- wurtzite-derived β-copper(I) gallium oxide: r²SCAN+rVV10 ρ 5.87 g/cm^3, energy above the convex hull of competing phases 185 meV atom⁻¹, cohesive energy (E_coh) 4.58 eV per atom [experimental value: CuGaO2 (R-3m): density = 6.034 g/cm³ (X-ray)]
- orthorhombic Ni3SnBi in Pnma: r²SCAN+rVV10 net spin moment 0.00 μB/atom
- tetragonal ScTaAl2 in P4/mmm: DFT-r2SCAN ρ 6.55 g/cm^3, energy above the convex hull of competing phases 73 meV atom⁻¹, cohesive energy (E_coh) 5.15 eV per atom, density of states at the Fermi level 0.37 per eV per atom
- orthorhombic ScInAl2O6 in Pmc21: DFT-r2SCAN shear modulus μ 122 GPa, tensile modulus 311 GPa
- Tl2ZnTe2 in P42/mcm: r²SCAN+rVV10 ρ 7.36 g/cm^3, energy above the convex hull of competing phases 61 meV atom⁻¹, cohesive energy (E_coh) 2.64 eV per atom
- monoclinic Sr5O2(AsO3)(AsO4) in P21, (101)-oriented surface: DFT-r2SCAN surface energy 0.64 J/m2
- monoclinic Sc3Zr4N8 in C2/m: DFT-r2SCAN ΔHf -1.94 eV per atom
- orthorhombic PtMo2O8 in Pnnm: DFT-HSE06 net spin moment 0.00 μB/atom
- monoclinic Ba16AgAl6NbSb8S40 in Cm: HSEsol average volume per atom 26.4 Å^3/atom
- KGdHfO4 in Pnma: DFT-r2SCAN average volume per atom 14.5 Å^3/atom
- (100)-oriented monoclinic Cs3BS3 surface in P21/c: G0W0 from r²SCAN, with the vacuum from r²SCAN EA (G0W0) 0.18 eV, ionisation potential of the most stable crystal face from one-shot GW 4.75 eV
- HfNb4O8 in P63/mmc: DFT-r2SCAN ΔHf -2.81 eV per atom
- (11-20)-oriented rhombohedral Ti2FeCo3GaGe surface in R3m: DFT-r2SCAN surface energy 2.16 J/m2
- (001)-oriented monoclinic KPdVO4 surface in C2/m, slab: large: the study of adsorption in HSE06 (starting from r²SCAN+rVV10's structures) energy of hydrogen adsorption with the Heyd–Scuseria–Ernzerhof (HSE06) functional 0.07 eV
- (11-20)-oriented rhombohedral ZnTi2O4 surface in R3m: DFT-r2SCAN work function Φ 3.80 eV
- monoclinic YZr8Al2Pb4N4 in Pm: DFT-PBEsol average volume per atom 19.3 Å^3/atom
- La4Y8Ni8Cu4Si20SeS3 in Pmm2: DFT-r2SCAN Wulff shape elongation 1.06, flatness of the Wulff polyhedron 4.1, fraction of the Wulff shape covered by the predominant {hkl} family 68 %, area-weighted mean surface energy from the Wulff construction 0.61 J/m2, formation energy of a 5-nanometer particle -0.867 eV per atom, equilibrium morphology sphericity 0.66
- Cu7InAl6O14 in R-3: a fit to the RPA's screening (on r²SCAN's bands) range-separation parameter 1.38 Å⁻¹
- hexagonal ThAl3 in P63/mmc: DFT-r2SCAN ΔHf -0.43 eV per atom [experimental value: formation enthalpy = -26.7 kcal/mol (298 K)]
- trigonal YGeTe3 in P-31m: DFT-HSE06 calculated E_gap 1.37 eV
- orthorhombic KGdSiO4 in Pnma: PBEsol, at the ground state's structure Ce(III) 5d level depth below EC (est.) 0.14 eV
- rhombohedral Ba4SrH4(CN2)3 in R-3m: PBEsol ΔSCF, scaled to measurement predicted lowest Ce³⁺ 4f → 5d excitation energy 3.11 eV
- tetragonal BeAl2ThN4 in I-42m: DFT-r2SCAN average volume per atom 11.8 Å^3/atom
- (111)-oriented tetragonal Ta3O2 surface in P4/mmm: DFT-r2SCAN (remark: perhaps lowered by a distortion) surface energy 1.81 J/m2
- NaCl-type thorium monophosphide: DFT-r2SCAN net spin moment 0.00 μB/atom
- BaCdOTe in R3m: HSE06+D3 ΔHf -1.69 eV per atom
- (01-13)-oriented trigonal Cu2S3 surface in P3m1: DFT-r2SCAN surface energy 0.36 J/m2
- monoclinic Ba8V15TcO40(SeO3)8 in Pm: DFT-r2SCAN (remark: the magnetic order is undecided) net spin moment 0.02 μB/atom
- rhombohedral CsSc15In14Hf6Se42 in R-3: r²SCAN+rVV10 calculated E_gap 0.72 eV
- tetragonal tungsten silicide: DFT-r2SCAN Wulff shape elongation 1.15, flatness of the Wulff polyhedron 1, fraction of the Wulff shape covered by the predominant {hkl} family 42 %, area-weighted mean surface energy from the Wulff construction 2.43 J/m2, formation energy of a 5-nanometer particle -0.056 eV per atom, equilibrium morphology sphericity 0.96
- (11-21)-oriented hexagonal SrCdSn surface in P-62m, slab: large: RPBE ΔE_H (RPBE) -0.15 eV, energy of adsorption of CH3 (GGA-RPBE) 0.74 eV, H adsorption energy minus CH3 adsorption energy (RPBE) -0.89 eV
- orthorhombic SrV2O4 in Pmmn: DFT-r2SCAN shear modulus μ 51 GPa, tensile modulus 135 GPa